Computed values

Within DFT-PBEsol, orthorhombic AGS (0 1 0) (film thickness 11.9 Å) is found to have an ionization energy of 5.90 eV.
InSiTe3 (P-31m, no. 162) was studied in HSE06+D3(BJ), where its calculated largest energy gap near the Fermi level equals 0.772 eV and its calculated energy separation between the highest filled and lowest empty states equals 0.772 eV.
Within r2SCAN+SOC, Sc3TiIr4 (P4/mmm, no. 123) is found to have a calculated band gap Eg of 0.00 eV.
Experiment gives Ga0.6Al0.4N (alloy, wurtzite, P63mc) a band gap of 4.22 eV (film, 295 K, optical transmission). Substitutional Pb on the Ga site (site 1 of 2) in ordered Ga0.6Al0.4N (Imm2, no. 44) (substitution level 1/15) was studied in MS-B86bl, where its calculated largest energy gap near the Fermi level equals 1.741 eV and its calculated energy separation between the highest filled and lowest empty states equals 0.000 eV.
Cr2MoCo5 (Cmmm, no. 65) was studied in optB88-vdW (remark: doubtful: it includes the strain energy of another functional's geometry), where its ΔH_mix relative to Cr3Co5 (Cmmm) and Mo3Co5 (Cmmm) equals -22.57 meV per atom.
In the lab, ScCuO2 (R-3m) shows a = 3.22, c = 17.099 Å (delafossite). 3R-ScCuO2 was studied in DFT-r2SCAN, where its unit-cell parameter a equals 3.216 Å and its unit-cell parameter c equals 17.03 Å.
Within rVV10, a 2D form of Hf2TiSe4Te2 (Cm, no. 8) (1-layer slab) is found to have a workfunction of 5.11 eV.
A (1 0 0)-oriented surface of tantalum diboride (TaB2) (I41/amd, no. 141) (film thickness 6.4 Å) was studied in HISS (remark: doubtful: it includes the strain energy of another functional's geometry), where its surface formation energy equals 2.72 J/m^2.
Sc3GeS2 (P-3m1) was studied in HSE12+SOC, where its calculated band gap Eg equals 0.00 eV.
Within mBEEF, HfNb2N (P4/nmm) is found to have a near-Fermi-level density of states (DOS, window half-width ≈ 0.2 eV) of 0.780 states/eV per atom.
Within WC, P substituting for O (site 3 of 8) in NbTi3O8 (Cm) (1 in 24) is found to have a near-Fermi-level density of states (DOS, window half-width ≈ 0.4 eV) of 0.407 states/eV per atom.
Within r2SCAN+D3(BJ), substitutional Au on the Hg site in Cs2HgSnTe4 (I-42m, no. 121) (substitution level 1/4) is found to have a substitutional energy of 1.18 eV.
Hf2SnSe6 (C2/m) was studied in rVV10, where its average volume per atom equals 26.5 Å³ per atom.
ordered In0.5Ga0.5As (P4/mmm, no. 123) was studied in DFT-HSE06, where its near-Fermi-level density of states (DOS, window half-width ≈ 0.4 eV) equals 0.423 states/eV per atom and its ΔH_mix relative to InAs (Fm-3m) and GaAs (Fm-3m) equals 42.49 meV per atom.
Within mBEEF, substitutional Cu on the Ga site in MAX-phase Ti2GaC (dopant: Cu, 25%) is found to have a near-Fermi-level density of states (DOS, window half-width ≈ 0.4 eV) of 0.482 states/eV per atom.
Within BEEF-vdW, substitutional In on the Ge site in VCo6Ge (P4/mmm, no. 123) (substitution level 1/4) (remark: doubtful) is found to have a near-Fermi-level density of states (DOS, window half-width ≈ 0.4 eV) of 1.308 states/eV per atom, a spin polarization P close to the Fermi level of -52.43 %, a net spin magnetisation per cell of 21.91 Bohr magnetons and a largest local spin magnetic moment μ_spin of 1.380 Bohr magnetons.
Within PET-OMat-S (machine-learned potential), neutral C in an interstitial position in V6RhPd (Pm-3, no. 200) (32-atom simulation cell, with respect to the elemental phases) is found to have an energy of formation of 1.04 eV.
Within DFT-HSE06, Ir3Co4Pt (1 1 0) (P4mm, no. 99) (film thickness 5.6 Å) is found to have a magnetic moment per atom of 1.47 μ_B/atom.
Within DFT-r2SCAN, TaWReS6 (Cm, no. 8) is found to have a CBM effective mass of 0.90 mₑ.
Within DFT-HSE06, Nb2PtGa3 (10-10) (P63/mmc, no. 194) (film thickness 4.5 Å) is found to have a workfunction of 4.14 eV.
A neutral vacancy on the Cu sublattice in CsNa2CuO2 (I4/mmm, no. 139) (calculated in a cell of 30 atoms) was studied in r2SCAN+D4, where its calculated largest energy gap near the Fermi level equals 2.309 eV and its calculated energy separation between the highest filled and lowest empty states equals 0.000 eV.
Within DFT-r2SCAN, CrAsSe (P213, no. 198) is found to have a bulk modulus B0 of 89 GPa.
Cs4Rb4ZnHgBi4 (C2/m, no. 12) was studied in PET-MAD-S 1.6 (machine-learned potential), where its average volume per atom equals 54.6 Å³ per atom.
VCr3Al5 (Imm2, no. 44) was studied in DFT (LDA), where its magnetic moment per atom equals 0.19 μ_B/atom.